compound, symmetry, case, theory, result, lab value
Sr5Ge3H, I4/mcm, -, GGA-PBE, theoretical density 4.147 g cm⁻³; ⟨dNN⟩ 2.717 Å; lattice parameter a 8.191 Å; c lattice constant 15.68 Å; mean distance between the Sr site and its first-shell neighbors 2.909 Å, -
S1 Se2 Te1 Zn4, Amm2, -, r²SCAN, theoretical density 5.150 g cm⁻³; ⟨dNN⟩ 2.419 Å, -
CsTlTiCl6, P3m1, -, GGA-PBEsol, theoretical density 3.971 g cm⁻³; ⟨dNN⟩ 2.551 Å; lattice parameter a 6.957 Å; c lattice constant 5.964 Å; mean distance between the Cl site and its first-shell neighbors 2.338 Å, -
Al1 In1 N6 Y4, P3m1, -, GGA-PBEsol, theoretical density 4.992 g cm⁻³; ⟨dNN⟩ 2.142 Å; lattice parameter a 3.667 Å; c lattice constant 16.61 Å; Y-site bond length averaged over the 4 nearest neighbours 2.227 Å, -
Ge1 Si3, R3m, -, GGA-PBEsol, theoretical density 3.155 g cm⁻³; ⟨dNN⟩ 2.363 Å; lattice parameter a 3.880 Å; c lattice constant 19.00 Å; Ge-site bond length averaged over the 4 nearest neighbours 2.389 Å, -
Hg2 S1 Te1, R3m, -, GGA-PBEsol, theoretical density 7.775 g cm⁻³; lattice parameter a 4.384 Å; Hg-site bond length averaged over the 4 nearest neighbours 2.695 Å, -
Ca2 Fe1 O6 Ta1, P4/mmm, -, GGA-PBE, theoretical density 5.576 g cm⁻³; ⟨dNN⟩ 2.083 Å; lattice parameter a 3.917 Å; c lattice constant 8.016 Å; Ta-site bond length averaged over the 6 nearest neighbours 1.964 Å, -
CoNi2Al3, C2/m, -, GGA-PBEsol, theoretical density 6.142 g cm⁻³; ⟨dNN⟩ 2.452 Å, -
Nb1 Zn2, Fd3̄m, -, r²SCAN, theoretical density 8.409 g cm⁻³; ⟨dNN⟩ 2.643 Å; lattice parameter a 7.070 Å; Nb-site bond length averaged over the 16 nearest neighbours 2.964 Å, -
Nb1 Si1 W1, P6̄2m, -, GGA-PBEsol, theoretical density 11.12 g cm⁻³; ⟨dNN⟩ 2.553 Å; lattice parameter a 6.904 Å; c lattice constant 3.309 Å; W-site bond length averaged over the 12 nearest neighbours 2.814 Å, -
Pt, -, -, GGA-PBEsol, theoretical density 21.52 g cm⁻³; ⟨dNN⟩ 2.771 Å; lattice parameter a 3.919 Å; Pt-site bond length averaged over the 12 nearest neighbours 2.771 Å, "density = 21.41 g/cm³ (fcc, 293 K), a = 3.92 Å (fcc)"
Cu3 Rh3 Sn2, R3̄m, -, GGA-PBE, theoretical density 9.998 g cm⁻³; ⟨dNN⟩ 2.637 Å; lattice parameter a 4.439 Å; c lattice constant 21.51 Å; Sn-site bond length averaged over the 14 nearest neighbours 2.890 Å, -
gamma-Ge₃N₄, Fd3̄m, -, GGA-PBEsol, theoretical density 6.522 g cm⁻³; ⟨dNN⟩ 1.925 Å; lattice parameter a 8.232 Å; mean distance between the Ge site and its first-shell neighbors 1.970 Å, "density = 6.57 g/cm³ (γ, spinel), a = 8.213 Å (powder, X-ray diffraction)"
C1 Ge3, P3m1, -, GGA-PBE, theoretical density 4.918 g cm⁻³; ⟨dNN⟩ 2.198 Å; lattice parameter a 3.824 Å; c lattice constant 12.26 Å; C-site bond length averaged over the 4 nearest neighbours 2.178 Å, -
Mg3S2Te, P3m1, -, DFT-LDA, theoretical density 2.919 g cm⁻³; ⟨dNN⟩ 2.476 Å; lattice parameter a 4.128 Å; c lattice constant 10.20 Å; Mg-site bond length averaged over the 4 nearest neighbours 2.543 Å, -
C2 Ca3 Hf3 Si2, P4̄m2, -, r²SCAN, theoretical density 6.305 g cm⁻³; ⟨dNN⟩ 2.443 Å; lattice parameter a 4.590 Å; c lattice constant 9.200 Å; Si-site bond length averaged over the 12 nearest neighbours 3.249 Å, -
Hf1 Mg1 O3, Cm, -, GGA-PBE, theoretical density 7.548 g cm⁻³; ⟨dNN⟩ 2.053 Å; lattice parameter a 12.96 Å; lattice constant b 3.198 Å; c lattice constant 5.329 Å; angle β between the conventional lattice vectors a and c 91.99 degrees, -
As2 Ta1, I4/mmm, -, GGA-PBE, theoretical density 10.81 g cm⁻³; ⟨dNN⟩ 2.783 Å; lattice parameter a 3.439 Å; c lattice constant 8.592 Å; As-site bond length averaged over the 10 nearest neighbours 2.836 Å, "As2 Ta1 (NbAs2 type, C2/m): density = 10.34 g/cm³ (X-ray density, X-ray diffraction)"
Si1 Sn3, P3m1, -, GGA-PBEsol, theoretical density 5.203 g cm⁻³; ⟨dNN⟩ 2.654 Å; lattice parameter a 4.413 Å; c lattice constant 14.54 Å; Sn-site bond length averaged over the 4 nearest neighbours 2.735 Å, -
C15 ScNi₂, -, ε_biax = +1% in the (001) plane, GGA-PBEsol, theoretical density 6.760 g cm⁻³; ⟨dNN⟩ 2.540 Å; shortest Ni–neighbor distance in the first coordination shell 2.408 Å; distance from Ni to its farthest first-shell neighbor 2.433 Å; out-of-plane strain normal to (001) -1.110 %, -
Au1 In1 O2, P3m1, -, PBE+D3(BJ), theoretical density 8.662 g cm⁻³; ⟨dNN⟩ 2.134 Å; lattice parameter a 3.470 Å; c lattice constant 6.319 Å; In-site bond length averaged over the 4 nearest neighbours 2.115 Å, -
GeTi2SnO6, Fm-3m, -, GGA-PBEsol, theoretical density 5.498 g cm⁻³; ⟨dNN⟩ 2.094 Å; lattice parameter a 7.735 Å; Ge-site bond length averaged over the 12 nearest neighbours 2.735 Å, -
Al1 Bi1 O6 Sc2, R3, -, r²SCAN, theoretical density 6.047 g cm⁻³; ⟨dNN⟩ 2.007 Å; lattice parameter a 5.403 Å; c lattice constant 13.75 Å; Bi-site bond length averaged over the 6 nearest neighbours 2.390 Å, -
C1 Si1, Cm, -, r²SCAN, theoretical density 3.157 g cm⁻³; ⟨dNN⟩ 1.750 Å; lattice parameter a 10.85 Å; lattice constant b 2.835 Å; c lattice constant 4.511 Å; angle β between the conventional lattice vectors a and c 114.2 degrees, C1 Si1 (phase not stated): density = 3.22 g/cm³ (true density)
Hf3NbO8, Pmm2, -, GGA-PBE, theoretical density 9.405 g cm⁻³; ⟨dNN⟩ 2.050 Å; lattice parameter a 3.587 Å; lattice constant b 7.162 Å; c lattice constant 5.199 Å; Nb-site bond length averaged over the 4 nearest neighbours 2.034 Å, -
NbSi4CGe4, R3m, -, rev-vdW-DF2, theoretical density 4.333 g cm⁻³; ⟨dNN⟩ 2.269 Å; lattice parameter a 3.800 Å; c lattice constant 46.68 Å; mean distance between the Nb site and its first-shell neighbors 1.984 Å, -
In1 S1, P6̄m2, -, PBE+D3(BJ), theoretical density 4.659 g cm⁻³; ⟨dNN⟩ 2.533 Å; lattice parameter a 3.880 Å; c lattice constant 16.07 Å; S-site bond length averaged over the 3 nearest neighbours 2.533 Å, In1 S1 (Pnnm): density = 5.18 g/cm³
Ba1 Hf1 S3, I4/mcm, -, GGA-PBEsol, theoretical density 5.723 g cm⁻³; ⟨dNN⟩ 2.631 Å; lattice parameter a 6.884 Å; c lattice constant 10.09 Å; closest interatomic contact involving hafnium 2.493 Å, -
Hf3ZrS8, Pmm2, -, GGA-PBEsol, theoretical density 6.189 g cm⁻³; ⟨dNN⟩ 2.514 Å; lattice parameter a 4.340 Å; lattice constant b 8.666 Å; c lattice constant 6.300 Å; S-site bond length averaged over the 2 nearest neighbours 2.517 Å, -
BaCdF2Cl2, R-3m, -, GGA-PBEsol, theoretical density 4.165 g cm⁻³; ⟨dNN⟩ 2.454 Å; lattice parameter a 4.968 Å; c lattice constant 20.07 Å; Cd-site bond length averaged over the 2 nearest neighbours 2.360 Å, -
K2PtI6, Fm-3m, -, r²SCAN, theoretical density 4.798 g cm⁻³; ⟨dNN⟩ 2.978 Å; lattice parameter a 11.27 Å; K-site bond length averaged over the 12 nearest neighbours 3.987 Å, "density = 5.18 g/cm³ (cubic, printed as specific gravity)"
AgZr2, Fd-3m, -, GGA-PBE, theoretical density 7.436 g cm⁻³; ⟨dNN⟩ 2.874 Å; lattice parameter a 12.75 Å; closest interatomic contact involving silver 2.783 Å, -